Calculated properties

ZrSnTe4 in Imma, (110) surface, 11.2 Å film | HSEsol | computed minimum direct band gap: 0.486 eV
La2CrO6 in C2/c, (001) surface, 12.0 Å film | PBEsol | computed minimum direct band gap: 1.805 eV; vs observed: bulk La2CrO6 (C2/c): band gap 2.39 eV (powder, diffuse reflectance absorption edge)
monoclinic AlKS2(001) in C2/c, 7.6 Å film | PBEsol | computed minimum direct band gap: 2.897 eV
SrPdF6 in R-3m, (11-20) surface, 3.6 Å film | HSE06 | computed minimum direct band gap: 4.493 eV